NaYbS2 (R-3m): calculated and measured properties

Band gap: expt.: 2.7 eV (optical absorption) | calculated: r2SCAN+D4 0.00 eV; HSE06+D3 2.33 eV; PBEsol with Hubbard-I f levels, on the r2SCAN structure 2.20 eV; GGA-PBE 0.00 eV; HISS, on the r2SCAN structure 2.93 eV; BLYP 0.00 eV; vdW-DF3-opt2 0.00 eV; HSE 2.24 eV; optB86b-vdW 0.00 eV; HLE17, on the r2SCAN structure 0.00 eV; PBE0 3.02 eV; GGA-PBEsol 0.00 eV; LDA 0.00 eV; HSE06, on the r2SCAN structure 2.22 eV
Volume: expt.: 22.07 Å³/atom (diffraction) | calculated: rVV10 22.32 Å³/atom; LDA 20.52 Å³/atom; r²SCAN 21.86 Å³/atom; PBE+D3 21.34 Å³/atom; HSE 22.03 Å³/atom; GGA-PBEsol 21.26 Å³/atom; r2SCAN+rVV10 21.6 Å³/atom; SevenNet-0+D3(BJ) (machine-learned potential) 21.92 Å³/atom; GGA-PBE 22.11 Å³/atom; PBE0 22 Å³/atom; r2SCAN+D3 21.46 Å³/atom; SevenNet-l3i5 (machine-learned potential) 23.32 Å³/atom; r2SCAN+D4 21.72 Å³/atom; rev-vdW-DF2 21.89 Å³/atom
Lattice constant a: expt.: 3.904 Å (tabulated as the in-plane octahedron edge) | calculated: rev-vdW-DF2 3.925 Å; HSE 3.923 Å; PBE0 3.922 Å; r2SCAN0 3.912 Å; r²SCAN 3.894 Å; HSEsol 3.888 Å; vdW-DF-cx 3.909 Å; LDA 3.833 Å; GGA-PBEsol 3.89 Å; HSE06+D3 3.86 Å; revPBE+D3 3.889 Å; r2SCAN+D4 3.938 Å; GGA-PBE 3.914 Å; B3LYP 3.976 Å